Compound; Space group; Case; Functional; Remark; Result; lab value
MoMnFeGa; F-43m; -; hybrid DFT (HSE06); -; DOS within ~0.2 eV of E_F 0.043 states/eV per atom; -
SnVF5; Immm; spins ferromagnetic; GAM; -; magnetic moment per atom 0.29 μ_B/atom; -
Cr2SbTe6; P-31m; -; hybrid DFT (HSE06); -; calculated bandgap 0.00 eV; -
tetragonal CHN; I4mm; at 0.5 GPa; rVV10; without LO-TO splitting; highest optical phonon frequency at Γ 3104 cm^-1; -
CrIrTe; Cmcm; at 2 GPa; rVV10; -; "reflectivity at 589 nm 58.50 %; index of refraction at 589 nm 4.777; imaginary refractive index (589 nm) 3.559; index of refraction at 193 nm 1.451; imaginary refractive index (193 nm) 2.022"; -
CoPdSi; P4/nmm; -; PBEsol+DMFT; -; calculated bandgap 0.00 eV; -
WMoRuCo5; C2; -2.4% uniaxial strain along [010]; hybrid DFT (HSE06); -; calculated bandgap 0.00 eV; -
La2Mg6SiGe; Amm2; -; r²SCAN+SOC; -; DOS within ~0.2 eV of E_F 0.429 states/eV per atom; -
CClN; R3m; -; HISS+SOC; -; calculated E_g^dir 8.401 eV; -
CsPbBr3; I4/mcm; -; PET-OMat-S (machine-learned potential); -; heat of formation -1.45 eV atom⁻¹; -
YbPt; Pm-3m; +1.2% biaxial strain in the (111) plane; DFT (r2SCAN); doubtful; average electron speed at the Fermi level 0.359 10⁵ m/s; -
Sr2NiTaO6; Fm-3m; -; DFT (PBEsol); -; "DOS within ~0.2 eV of E_F 0.149 states/eV per atom; spin polarization P close to the Fermi level 98.90 %; polycrystalline shear modulus in the Voigt-Reuss-Hill approximation 80.18 GPa; isotropic Young's modulus in the Voigt–Reuss–Hill (VRH) scheme 208.8 GPa; elastic constant C11 261.9 GPa; elastic constant C12 132.7 GPa"; -
CaSn2Bi2; R-3m; -1% biaxial strain in the (10-10) plane; DFT (PBEsol); -; "DOS within ~0.2 eV of E_F 0.093 states/eV per atom; E_strained − E_unstrained 1.217 meV atom⁻¹; direction-averaged in-plane stress σ_ip (positive for tension) -0.631 GPa"; -
Nb3Pd4Si4; Immm; -; DFT (r2SCAN); -; volume 15.2 Å3/atom; -
Li3Tl; Fm-3m; -; DFT (LDA); -; volume 16.8 Å3/atom; volume 18.55 Å³/atom (diffraction)
Cd2GeSe4; Aem2; -; DFT (PBEsol); -; heat of formation -0.37 eV atom⁻¹; -